First-principles data

DFT-LDA run on TiAl2Si (I4/mmm) (remark: without LO-TO splitting) finished: ω_max(Γ) = 394 1/cm
GGA-PBEsol run on tetragonal sodium metagallate (NaGaO2) (I-42d), -1% equibiaxial strain in (100) (remark: without LO-TO splitting) finished: ω_max(Γ) = 715 1/cm
evGW@r2SCAN run on monoclinic Rb2TlInBr4 (P2/m), lattice fixed to that of K2TlInBr4 finished: calculated minimum direct band gap = 4.846 eV
PET-MAD-S 1.6 (machine-learned potential) run on NaCl-type indium(II) selenide (remark: without LO-TO splitting) finished: ω_max(Γ) = 84 1/cm [expt.: InSe (gamma (layered), R3m): highest zone-centre phonon 227 cm⁻¹ (Raman)]
r²SCAN run on rhombohedral BeZn4Se5 (R3m) finished: density = 5.105 g/cm³, average distance from each atom to its closest neighbor = 2.384 angstrom, unit-cell parameter a = 3.938 angstrom, c lattice constant = 48.34 angstrom, mean Se-site bond distance (CN = 4) = 2.414 angstrom
PBEsol on HSE06 bands + SOC run on cubic ordered Ga0.75Al0.25N (P-43m), under uniaxial strain of -0.8% in the [001] direction finished: electron mobility averaged over all directions at 300 K = 1340 cm²/(V s), longitudinal electron mobility (parallel to stress, 300 K) = 1340 cm²/(V s), average electron mobility perpendicular to the stress at 300 K = 1340 cm²/(V s) [expt.: Ga0.75Al0.25N (alloy, amorphous): electron mobility 63.1 cm²/(V s) (film, 4.6e+10 carriers per cm³, Hall mobility, undoped, pulsed laser deposited)]
GGA-PBEsol run on orthorhombic Sr2Bi2O7 (Imma) finished: min. optical phonon freq. at Γ (imag. as negative) = 40.68 1/cm
optB88-vdW run on Sr2PtH4 (I4/mmm) finished: Debye temperature from elastic constants = 276.5 K
HSE run on trigonal Ca2SnS3 (P-3m1) finished: CBM effective mass = 0.33 mₑ
HSE run on tetragonal TiTaNbAl5 (P4/mmm) finished: calculated energy gap = 0.0 eV
HISS run on orthorhombic ordered BaSe0.25Te0.75 (Cmmm) finished: calculated energy gap = 2.5 eV
GGA-PBEsol run on monoclinic Ga3AlN2As2 (Cm) finished: volume = 16 Å^3/atom
GGA-PBEsol run on rhombohedral CrRu2Pb (R-3m) finished: elastic modulus C33 = 367.0 GPa, elastic modulus C44 = 84.53 GPa, Γ-point frequency of the computational cell's topmost phonon branch = 216.7 1/cm, maximum atom-resolved spin moment = 2.442 Bohr magnetons, Poisson's ratio (Voigt–Reuss–Hill average) = 0.306, longitudinal wave speed cL in a polycrystal = 5.188 km s⁻¹
PET-OMat-S (machine-learned potential) run on tetragonal HfTaIr4Zn2 (P4/mmm) finished: volume = 15 Å^3/atom
r2SCAN+D3(BJ) run on orthorhombic copper ditelluride (CuTe2) (Pnnm) finished: volume = 24 Å^3/atom
HSE run on MgCuInS3 (Cm) finished: calculated energy gap = 1.7 eV
PET-MAD-S 1.6 (machine-learned potential) run on tetragonal CdZnSnSe4 (I-4) finished: VRH shear modulus G = 18.80 GPa, Hill-averaged Young's modulus = 47.49 GPa, elastic modulus C11 = 48.20 GPa, elastic modulus C12 = 25.42 GPa, elastic modulus C13 = 26.38 GPa, elastic modulus C33 = 47.79 GPa
r2SCAN+D3(BJ) run on monoclinic SnTeS4 (P2/m) (remark: without LO-TO splitting) finished: ω_max(Γ) = 331 1/cm
optB88-vdW run on monoclinic La2AgF8 (C2/m) finished: heat of formation = -3.5 eV atom⁻¹
r2SCAN+rVV10 run on CoSbS4 (C2/m) (remark: doubtful) finished: harmonic average of the effective mass of holes over crystal directions = 0.772 mₑ
vdW-DF2 run on LiCuZn2 (Immm) finished: volume = 15 Å^3/atom
LAK run on trigonal Zr2N (P-3m1) finished: volume = 17 Å^3/atom
GGA-PBEsol run on ZrNi5As (P4/mmm), on the lattice of ZrPd5As finished: density of states within about 0.2 eV of the Fermi energy = 0.586 states/eV per atom
GGA-PBEsol run on tetragonal Sr3PtO4 (I4/mmm) finished: elastic modulus C33 = 141.7 GPa, elastic modulus C44 = 8.28 GPa, Poisson's ratio (Voigt–Reuss–Hill average) = 0.332
r²SCAN run on monoclinic Sr2Hf3S8 (C2/m), under 6 GPa pressure (remark: without LO-TO splitting) finished: ω_max(Γ) = 388 1/cm
MGGAC run on ScSbS2 (P1) finished: harmonic average of the effective mass of holes over crystal directions = 0.475 mₑ
PBEsol+DMFT run on cubic Mo6Sn2O (Fm-3m) finished: largest paramagnetic-state d-shell local moment at long times = 0.136 Bohr magnetons, max. instantaneous d moment = 1.721 Bohr magnetons, quasiparticle mass enhancement factor m*/mb = 1.152
WC run on tetragonal LaIr2P2 (I4/mmm), under 6 GPa pressure finished: calculated energy gap = 0.0 eV
GGA-PBEsol run on tetragonal AgCu2GaO4 (I-42m) finished: volume = 12 Å^3/atom
PET-OMAD-S (machine-learned potential) run on cubic Ba2TiPtO6 (Fm-3m) finished: volume = 13 Å^3/atom
RPA@r2SCAN run on trigonal KLiCdO2 (P3m1) finished: heat of formation = -1.5 eV atom⁻¹
HSE03+SOC run on tetragonal LaLu2Zn (P4mm) finished: volume = 29 Å^3/atom